DFT results

| crystal | space group | case | theory | remark | volume per atom [A^3/atom] | experiment |
|---|---|---|---|---|---|---|
| Cu2SO4 | P2/c | - | r²SCAN+D3(BJ) | - | 12.5 | - |
| NbVRu3Si2 | R3m | - | DFT-r2SCAN | - | 14.6 | - |
| Sc3Sb2Se | Immm | - | HSE12s+SOC | - | 23.6 | - |
| BaCaPb | Pnma | P = 3 GPa | PET-OMat-S (machine-learned potential) | - | 35.9 | - |
| TiWNiSi3 | Amm2 | - | DFT-r2SCAN | - | 13.5 | - |
| cubic CaSiO3 perovskite | Pm-3m | under biaxial strain of -2.25% in the (001) plane | DFT-r2SCAN | - | 8.9 | unstrained CaSiO3 (P-1): volume = 13.23 Å³/atom (diffraction) |
| GaS | R-3m | - | CHGNet 0.3.0+D3(BJ) (machine-learned potential) | - | 20.8 | GaS (P63/mmc): volume = 21.57 Å³/atom (diffraction) |
| Hf2TeSeH2Br2 | Pm | - | HSE06+D3 | - | 19.9 | - |
| C16H8Br2As2O2 | P2_1/c | - | HSE06+D3 | doubtful: the cells may differ in a second way, such as a distortion that only some of them made, so their differences needn't come from the stated change | 12.4 | - |
| Ge3Te4 | R-3m | P = 2 GPa | r²SCAN+rVV10 | - | 26.2 | - |
| Sn4Si7C | Pm | - | DFT-PBEsol | - | 22.1 | - |
| Zn2PSb3 | Cmc2_1 | - | DFT-PBEsol | - | 26.8 | - |